C6H12N2S2 (P21/c): theory against experiment

Volume
- calculated, r2SCAN+rVV10: 8.88 Å³/atom
- experiment: 9.41 Å³/atom (293 K, diffraction)